Q: What does r2SCAN give for BaZnF4 (space group Cmc21, no. 36)?
A: The volume is 14.8 Å^3/atom.
In experiments on BaZnF4 (Cmc21), the volume is 14.79 Å³/atom (10 K, diffraction).

Task: estimate the r2SCAN+rVV10 result for CoSI (space group F-43m).
Answer: volume 22.3 Å^3/atom

Task: estimate the r2SCAN result for MnFe2Se4 (space group I222, no. 23).
Answer: crystallographic density Dx 4.48 g cm⁻³ and cohesive energy of the solid 3.77 eV per atom

Q: What does r2SCAN give for ZrFe2Ge2 (space group I4/mmm, no. 139) (remark: the magnetic order is undecided)?
A: The maximum local magnetic moment is 2.73 Bohr magnetons, the net magnetization is 0.00 T, the Fermi-level spin polarization magnitude is 0.0 % and the energetic preference for ferromagnetism over the lowest-lying alternative ordering is -3.7 meV per magnetic atom.

Q: What does HSEsol give for KAuS (space group P-6m2, no. 187)?
A: The magnetic moment is 0.00 μ_B/atom.

Task: estimate the HSE06 result for RbAuSi4As4 (space group P2/m).
Answer: calculated minimum direct band gap 1.22 eV

Task: estimate the r2SCAN result for Y2Be4O7 (space group P-4).
Answer: crystallographic density Dx 4.06 g cm⁻³, energy above the lowest-energy combination of other phases 249 meV per atom and cohesive energy of the solid 6.40 eV per atom

Q: What does r2SCAN+rVV10 give for PON (space group Ima2, no. 46)?
A: The formation enthalpy is -1.28 eV per atom.
When PON (alloy, I-42d) is measured, the formation enthalpy is -371.7 kJ/mol, or -1.284 eV/atom (298 K, high-temperature solution calorimetry in sodium molybdate melt).

Task: estimate the r2SCAN+rVV10 result for Na2CdGe2S6 (space group Fdd2, no. 43).
Answer: formation enthalpy -0.81 eV per atom

Q: What does PBE give for Rh2MnGe (space group I4/mmm)?
A: The formation enthalpy is -0.43 eV per atom.

Task: estimate the HSE06 result for Ca2H(BH4)3 (space group Pm).
Answer: calculated minimum direct band gap 4.97 eV

Q: What does PBE give for RbMnVS4 (space group I-4, no. 82)?
A: The volume is 28.4 Å^3/atom.